First-principles data

Q: What does DFT (r2SCAN) give for Ba$_{2}$SnTiO$_{6}$ (Amm2)?
A: The average volume per atom is 14 Å3/atom.

Q: What does GLLB-SC give for β-gallium selenide (P6$_{3}$/mmc)?
A: The calculated energy gap is 1.6 eV.
Experimentally, GaSe (P63/mmc) has a band gap of 2.04 eV (hexagonal).

Task: estimate the r²SCAN+rVV10 result for SnGeSi$_{2}$O$_{8}$ (Immm).
Answer: effective mass of electrons 0.33 mₑ

Q: What does DFT (r2SCAN) give for LaCeCu$_{2}$Sn$_{2}$ (P-6m2) (remark: doubtful)?
A: The electronic DOS in a window of about ±0.4 eV centered on the Fermi energy is 0.811 states/eV per atom and the spin polarization near the Fermi level is 57.30 %.

Q: What does DFT (PBEsol) give for ScAl3B2N6 (Cm)?
A: The E$_{f}$ is -1.0 eV per atom.

Task: estimate the hybrid DFT (HSE06) result for a sheet of HfSnS2Se2 (remark: doubtful).
Answer: ionisation energy 6.6 eV

Q: What does PBEsol+U give for FeAlF$_{5}$ (Immm)?
A: The total magnetic moment per atom is 0.6 Bohr magnetons per atom.

Task: estimate the r²SCAN+D3(BJ) result for delafossite ScCuO$_{2}$ (R-3m) (+2.25% shear strain between [11-20] and [1-100]).
Answer: E(ε) − E(0) 1.535 meV atom⁻¹ and shear component of the stress tensor 1.740 GPa

Task: estimate the DFT (r2SCAN) result for thallium arsenic selenide (Tl$_{3}$AsSe$_{3}$) (R3m).
Answer: E$_{f}$ -0.4 eV per atom

Q: What does SevenNet-0 (machine-learned potential) give for Cd7HgSe8 (Cm)?
A: The lowest q = 0 optical phonon frequency ν$_{opt}$ (minus sign if imaginary) is 27.33 1/cm.

Q: What does DFT (PBE) give for InAlN2 (P3m1) (+2% uniaxial strain along [0001])?
A: The E(ε) − E(0) is 4.451 meV atom⁻¹ and the uniaxial stress (tension positive) is 5.535 GPa.

Q: What does DFT (LDA) give for Bi$_{5}$AsSe$_{3}$Te$_{3}$ (P3m1)?
A: The E$_{f}$ is -0.2 eV per atom.

Task: estimate the PBE+D3(BJ) result for 1T-tantalum diselenide (P-3m1) (-2% biaxial strain in the (0001) plane).
Answer: strain along the (0001) plane normal 1.121 %

Q: What does DFT (PBEsol) give for CdZnGe$_{4}$O$_{10}$ (Amm2)?
A: The E$_{f}$ is -1.6 eV per atom.

Task: estimate the HSE06@PBE result for Sr$_{2}$HfSnO$_{6}$ (P4/mmm).
Answer: calculated energy gap 4.5 eV

Task: estimate the MEAM (force field) result for 24R-silicon carbide (+0.8% biaxial strain in the (10-10) plane).
Answer: average volume per atom 10 Å3/atom
Experimentally, unstrained SiC (24-layer polytype, R3m) has a volume of 10.37 Å³/atom (diffraction).